Simulation summary

DFT (PBEsol) run on alpha-PbO2-type titanium dioxide, -1.2% uniaxial strain along [010] (remark: without LO-TO splitting) finished: highest Γ-point phonon frequency = 809 cm-1 [experiment: unstrained TiO2 (rutile, P42/mnm): highest zone-centre phonon = 826 cm⁻¹ (Raman-active B2g mode)]
DFT (r2SCAN) run on HfOsCoGa (space group F-43m) (remark: doubtful) finished: heat of formation = -0.39 eV/atom
r2SCAN0+SOC run on BaSrZnWO6 (space group F-43m) finished: mean atomic volume = 12.8 Å³ per atom
PET-OMAD-S (machine-learned potential) run on Hg4SSe2Te (space group C2/m), on the lattice of Sn4SSe2Te finished: lowest q = 0 optical phonon frequency ν_opt (minus sign if imaginary) = -81.41 cm-1
DFT (r2SCAN) run on Ag2Al (space group Cmc21) finished: density = 7.933 g cm⁻³, mean NN distance = 2.728 angstrom, cell length a = 2.930 angstrom, lattice parameter b = 9.222 angstrom, lattice parameter c = 7.521 angstrom, Ag-site bond distance averaged over the first neighbor shell = 2.860 angstrom [experiment: Ag2Al (Mg type (hP2), P63/mmc): density = 8.12 g/cm³]
DFT (PBEsol) run on Zn3In2Se6 (space group R3) finished: cell length a = 6.933 angstrom, lattice parameter c = 19.79 angstrom, density = 5.441 g cm⁻³, mean NN distance = 2.465 angstrom, average distance between Zn and its 4 nearest neighbours = 2.463 angstrom
DFT (r2SCAN) run on RhNiAl2 (space group P4/mmm) finished: ab-plane electron-phonon resistivity at room temperature = 8.649 μΩ cm, e-ph resistivity at room temperature (I ∥ c) = 10.33 μΩ cm, EPC constant λ = 0.251, electron mean free path at room temperature = 18.33 nm
GFN1-xTB (tight binding) run on AlB4P3As2 (space group R3m), at 3 GPa finished: mean atomic volume = 13.8 Å³ per atom
HISS run on dolomite CaMgC2O6 (space group R-3) finished: lowest q = 0 optical phonon frequency ν_opt (minus sign if imaginary) = 162.8 cm-1
DFT (PBEsol) run on Sc4La3BiO12 (space group P1) finished: lowest q = 0 optical phonon frequency ν_opt (minus sign if imaginary) = 31.23 cm-1, mean clamped-ion dielectric constant = 5.362, polarization-averaged long-wavelength refractive index = 2.316
SevenNet-0 (machine-learned potential) run on Fe3As2 (space group P-3m1) finished: mean atomic volume = 13.7 Å³ per atom
DFT (PBEsol) run on CsCl-type iron monoaluminide finished: mean atomic volume = 11.6 Å³ per atom [experiment: volume = 12.32 Å³/atom (diffraction)]
DFT (PBEsol) run on Ga5PAs2Sb2 (space group Imm2) finished: heat of formation = -0.21 eV/atom
MGGAC run on RhPS (space group P2_13) finished: theoretical lowest direct bandgap = 2.257 eV
DFT (PBEsol) run on MgHgZn2Te4 (space group I-4) finished: CBM effective mass = 0.08 mₑ
MACE-MPA-0 (machine-learned potential) run on Zr4CuZn (space group P4/mmm), on the lattice of Ti4CuZn finished: lowest q = 0 optical phonon frequency ν_opt (minus sign if imaginary) = 102.8 cm-1
hybrid DFT (HSE06) run on ZrNiCuAl (space group P63mc) finished: heat of formation = -0.51 eV/atom
DFT-LDA run on GeTe2 (germanium ditelluride) (space group P2_1/c), at 6 GPa (remark: without LO-TO splitting) finished: highest Γ-point phonon frequency = 235 cm-1
DFT (PBEsol) run on TlAlMo2O8 (space group P-3m1) finished: theoretical Eg = 3.95 eV
PET-OMAD-S (machine-learned potential) run on TiMo2 (space group Cmmm) finished: lowest q = 0 optical phonon frequency ν_opt (minus sign if imaginary) = 136.3 cm-1
DFT (r2SCAN) run on In2LuAlS6 (space group R3), on the lattice of Y2LuAlS6 finished: mean NN distance = 2.534 angstrom, average distance from the In site to its 6 nearest neighbors = 2.698 angstrom
DFT (PBEsol) run on NiCu2 (space group I4/mmm) finished: heat of formation = 0.02 eV/atom
hybrid DFT (HSE06) run on Sc2AlN3 (space group I4/mmm), +2% biaxial strain in the (001) plane, other dimensions held finished: mean NN distance = 2.078 angstrom, shortest Sc nearest-neighbour distance = 2.101 angstrom, longest center-to-vertex distance in the Sc coordination polyhedron = 2.337 angstrom
DFT (r2SCAN) run on Zr3AuZn2 (space group P4/mmm) finished: (ρλ)_c = 23.61 10⁻¹⁶ Ω m²
hybrid DFT (HSE06) run on Zr3NbZn2 (space group P4/mmm) finished: heat of formation = -0.15 eV/atom
DFT (PBEsol) run on Ge2S2SeTe (space group P3m1), on the lattice of Sn2S2SeTe finished: density of electronic states g(E) within roughly 0.2 eV on either side of the Fermi level = 0.710 states/eV per atom
r2SCAN+D3(BJ) run on Pd3SeS5 (space group P3m1) finished: lowest q = 0 optical phonon frequency ν_opt (minus sign if imaginary) = 38.86 cm-1
HSE06+BSE run on LiF (lithium fluoride), -1.6% biaxial strain in the (110) plane finished: binding energy of the lowest zero-momentum exciton = 2.124 eV, photon energy of the first optically allowed exciton resonance = 9.509 eV, n_BSE(589 nm) = 1.480 [experiment: unstrained LiF (Fm-3m): exciton binding energy = 1600 meV, or 1.6 eV; unstrained LiF (cubic, Fm-3m): refractive index = 1.3915 (at 589 nm, 298 K)]
hybrid DFT (HSE06) run on Mg2Hg2S3Te (space group Cmmm) finished: Debye characteristic temperature from elastic data = 260.6 K
SCAN+rVV10 run on TaAu (space group Cmme), at 10 GPa finished: density of electronic states g(E) within roughly 0.2 eV on either side of the Fermi level = 0.628 states/eV per atom, Fermi-surface average of vF = 5.276 10⁵ m/s
SCAN+rVV10 run on AuPbBi (space group F-43m) finished: mean atomic volume = 27.7 Å³ per atom
hybrid DFT (HSE06) run on SiSn (space group P-6m2), at 0.5 GPa finished: mean atomic volume = 26.8 Å³ per atom